{"compound": "rhombohedral MnPt3O8", "space_group": "R-3m", "method": "rev-vdW-DF2", "largest spin moment on one atom [μB]": 2.810, "median energy of the optical transitions [eV]": 4.104}
{"compound": "α-nickel molybdate", "observed": "ordered moment 1.45 μB (for Ni, 1.5 K, neutron powder diffraction)", "method": "v2-sregTM", "largest spin moment on one atom [μB]": 1.621}
{"compound": "monoclinic ZrCr2MnO8", "space_group": "Cm", "system": "on the lattice of TiCr2MnO8", "method": "HSE03", "largest spin moment on one atom [μB]": 2.548}
{"compound": "orthorhombic Nb2RuIrO8", "space_group": "Imm2", "method": "sX-LDA", "largest spin moment on one atom [μB]": 0.917}
{"compound": "rhombohedral BiFeO3", "space_group": "R3c", "system": "+2.25% shear strain between [1-100] and [0001]", "observed": "unstrained BiFeO3 (R3c): ordered moment 3.8 μB (for Fe, approximate)", "method": "r2SCAN meta-GGA", "largest spin moment on one atom [μB]": 3.955, "energy relative to the unstrained cell [meV/atom]": 0.715, "shear stress [GPa]": 0.791}
{"compound": "trigonal NiAgB2F8", "space_group": "P-3m1", "method": "PBEsol+SOC", "largest spin moment on one atom [μB]": 1.138, "largest orbital moment on one atom, in size [μB]": 0.190}
{"compound": "monoclinic CaCr2S4", "space_group": "P2/m", "system": "spins up-up-down", "method": "WC", "largest spin moment on one atom [μB]": 2.748, "energy relative to the parallel start [meV per Cr atom]": -1.775}
{"compound": "cubic Rb2MnI6", "space_group": "Fm-3m", "method": "r2SCAN meta-GGA", "largest spin moment on one atom [μB]": 3.750}
{"compound": "C4H12Br4FeP", "space_group": "F-43m", "system": "+2% biaxial strain in the (001) plane", "method": "r²SCAN+rVV10", "largest spin moment on one atom [μB]": 3.863}
{"compound": "trigonal CsCrSO6", "space_group": "P312", "system": "spins parallel", "method": "PBEsol+U", "largest spin moment on one atom [μB]": 1.130}
{"compound": "tetragonal Cs2FeBrF6", "space_group": "I4/mmm", "system": "spins alternating (101) planes", "method": "PBEsol+SOC", "largest spin moment on one atom [μB]": 4.074, "largest orbital moment on one atom, in size [μB]": 0.017}
{"compound": "Ba2UMnS6", "space_group": "Fm-3m", "system": "+0.5% uniaxial strain along [110]", "method": "r²SCAN+SOC", "largest spin moment on one atom [μB]": 4.001, "largest orbital moment on one atom, in size [μB]": 0.431}
{"compound": "rhombohedral AuNi2IO6", "space_group": "R3", "system": "on the lattice of AgNi2IO6", "method": "vdW-DF2", "remark": "doubtful: the cells may be in different spin or electronic states, so their differences needn't come from the stated change", "largest spin moment on one atom [μB]": 1.348}
{"compound": "orthorhombic vanadium monoselenide", "space_group": "Cmcm", "method": "r2SCAN meta-GGA", "largest spin moment on one atom [μB]": 2.395}
{"compound": "Sc2MnTiO6", "space_group": "R3", "method": "BEEF-vdW", "largest spin moment on one atom [μB]": 4.376}
{"compound": "triclinic NiCO5", "space_group": "P1", "system": "spins up-down-up-down", "method": "LDA+U", "largest spin moment on one atom [μB]": 1.456, "energy relative to the parallel start [meV per Ni atom]": 1.484}
{"compound": "monoclinic Eu2CN2Cl2", "space_group": "C2/m", "method": "DFT-LDA", "largest spin moment on one atom [μB]": 7.003}
{"compound": "orthorhombic Mg3MnO4", "space_group": "Pmmm", "method": "HISS", "largest spin moment on one atom [μB]": 4.387}
{"compound": "orthorhombic Ag2FeSnS4", "space_group": "Fmm2", "system": "+1% biaxial strain in the (001) plane", "method": "r2SCAN meta-GGA", "largest spin moment on one atom [μB]": 3.300}
{"compound": "BaCaRuAlO6", "space_group": "F-43m", "method": "MVS", "remark": "not the ground state", "largest spin moment on one atom [μB]": 2.006}
{"compound": "trigonal TiVPb2S8", "space_group": "P-3m1", "system": "on the lattice of TiVSn2S8", "method": "HSE06+D3(BJ)", "largest spin moment on one atom [μB]": 1.150}
{"compound": "orthorhombic UPt", "space_group": "Cmcm", "system": "+1.2% biaxial strain in the (001) plane", "method": "PBEsol+SOC", "remark": "doubtful: a label or description may not fit the structure that was computed", "largest spin moment on one atom [μB]": 0.604}
{"compound": "NiWO4", "space_group": "P2/c", "system": "spins up-up-down-down", "observed": "NiWO4 (P2/c): ordered moment 2.25 μB (single crystal, for Ni, single-crystal neutron diffraction)", "method": "DFT (PBEsol)", "largest spin moment on one atom [μB]": 1.459, "energy relative to the parallel start [meV per Ni atom]": -14.00}
{"compound": "monoclinic C12H20CoN2O12", "space_group": "C2/m", "system": "at 1.5 GPa", "method": "r²SCAN+rVV10", "largest spin moment on one atom [μB]": 2.670}